DFT results

Lu$_3$MgPd$_4$ (space group Im$\bar{3}$m, no. 229) by DFT (r2SCAN) -> formation energy -0.86 eV per atom
C$_2$CrLu (space group P6$_3$/mmc, no. 194) by DFT (r2SCAN) -> formation energy -0.32 eV per atom
Be$_4$S$_5$Zn (space group Imm2, no. 44) by hybrid DFT (HSE06) -> formation energy -1.13 eV per atom
anhydrite (CaO$_4$S) by DFT-PBEsol -> formation energy -2.31 eV per atom; vs observed: formation enthalpy = -1432.7 kJ/mol (298 K)
CaPb2TeO6 (space group R-3) by r2SCAN+rVV10 -> formation energy -1.79 eV per atom
AlPS4 (space group P222) by HSE06+D3 -> formation energy -0.64 eV per atom
Pt$_2$RbS$_3$ (space group R$\bar{3}$m, no. 166) by r2SCAN+rVV10 -> formation energy -0.79 eV per atom
ordered Sr$_{0.5}$Ca$_{0.5}$Hg$_3$ (space group P$\bar{6}$m2, no. 187) by DFT (r2SCAN) -> formation energy -0.44 eV per atom
AgGeSbTe3 (space group P3m1) by r2SCAN+rVV10 -> formation energy -0.07 eV per atom
Al$_2$BaI$_6$Te (space group Cc, no. 9) by r2SCAN+rVV10 -> formation energy -1.09 eV per atom
GaH$_5$Sr (space group R$\bar{3}$c, no. 167) by r2SCAN+rVV10 -> formation energy -0.30 eV per atom
AgI (space group P6$_3$/mmc, no. 194) by DFT (r2SCAN) -> formation energy -0.26 eV per atom; vs observed: AgI (iodargyrite, P63mc): formation enthalpy = -61.8 kJ/mol (298 K)
KBaGeP2 (space group Fmmm) by r2SCAN+rVV10 -> formation energy -0.76 eV per atom
Sc3Be4B4 (space group I4/mmm) by DFT-PBEsol -> formation energy -0.45 eV per atom
geikielite (MgO$_3$Ti), spin polarization neglected by r2SCAN+rVV10 -> formation energy -3.29 eV per atom; vs observed: MgO3Ti (R-3): formation enthalpy = -1570 kJ/mol (298 K, Kubaschewski's thermochemical tables)
CaGaMg (space group Pnma, no. 62) by DFT (r2SCAN) -> formation energy -0.39 eV per atom
ThTa2O7 (space group C2/m) by DFT (r2SCAN) -> formation energy -3.44 eV per atom
BaH$_2$ (space group P4$_2$/mnm, no. 136) by r2SCAN+rVV10 -> formation energy -0.46 eV per atom; vs observed: BaH2 (Pnma): formation enthalpy = -178.7 kJ/mol (298 K, standard enthalpy quoted from the National Bureau of Standards tables)
Heusler Ga$_2$LiRh by DFT (r2SCAN) -> formation energy -0.58 eV per atom
rutile-type O$_2$Si by r2SCAN+D4 -> formation energy -2.94 eV per atom; vs observed: formation enthalpy = -874.4 kJ/mol, or -3.0207 eV/atom (stishovite, 298 K)
LiMg$_2$Pt$_2$Sb$_2$ (space group P$\bar{4}$m2, no. 115) by DFT (r2SCAN) -> formation energy -0.76 eV per atom
GeSc$_2$Zn$_3$ (space group R$\bar{3}$m, no. 166) by DFT-PBEsol -> formation energy -0.45 eV per atom
SbYZr (space group I4/mmm, no. 139) by DFT-PBEsol -> formation energy -0.90 eV per atom
sodalite-type Al$_6$O$_{12}$Sr$_4$Te by DFT (r2SCAN) -> formation energy -3.23 eV per atom